{"compound": "AlO(NO3)", "space_group": "Pbca", "method": "r²SCAN+rVV10", "formation energy [eV per atom]": -1.5}
{"compound": "Al3HfSi", "space_group": "Pmmm", "method": "r²SCAN", "formation energy [eV per atom]": -0.3}
{"compound": "thallium bismuth selenide (TlBiSe2)", "space_group": "R-3m", "system": "(10-17) face", "method": "r²SCAN+rVV10", "surface energy [J/m²]": 0.4}
{"compound": "OsFeO4", "space_group": "I41md", "method": "r²SCAN+U", "magnetic moment [μB per atom]": 0.0}
{"compound": "Mo2BaO6", "space_group": "P-1", "method": "r²SCAN", "magnetic moment [μB per atom]": 0.0}
{"compound": "AgFe5Se2", "space_group": "Cmcm", "method": "r²SCAN+rVV10", "magnetic moment [μB per atom]": 0.0}
{"compound": "Al2Zn2PN5", "space_group": "Pc", "method": "r²SCAN+rVV10", "volume [Å³ per atom]": 10}
{"compound": "ZnMo2O7", "space_group": "R-3", "method": "HSE06", "calculated least direct gap [eV]": 5.11}
{"compound": "TaRuBiO7", "space_group": "P21/c", "method": "r²SCAN+rVV10", "calculated least direct gap [eV]": 0.59}
{"compound": "Sn2Sb", "space_group": "R-3m", "method": "r²SCAN+rVV10", "formation energy [eV per atom]": 0.0}
{"compound": "Te2S3", "space_group": "P3221", "method": "r²SCAN+rVV10", "formation energy [eV per atom]": 0.1}
{"compound": "Bi3Ag", "space_group": "P-1", "method": "r²SCAN+rVV10", "formation energy [eV per atom]": 0.0}
{"compound": "AlTiSe3", "space_group": "P21/m", "method": "r²SCAN+rVV10", "density [g/cm³]": 4.75, "energy above competing phases [meV/atom]": 38, "cohesive energy [eV/atom]": 4.50, "states at Fermi level [per eV per atom]": 0.29}
{"compound": "PdCaO2", "space_group": "C2/m", "method": "r²SCAN", "formation energy [eV per atom]": -1.9}
{"compound": "α-indium(III) selenide", "space_group": "P63mc", "method": "r²SCANh", "volume [Å³ per atom]": 28, "expt.": "In2Se3 (R-3m): volume = 27.85 Å³/atom (diffraction)"}
{"compound": "ScSbF6", "space_group": "R-3", "method": "r²SCAN+rVV10", "calculated least direct gap [eV]": 4.52}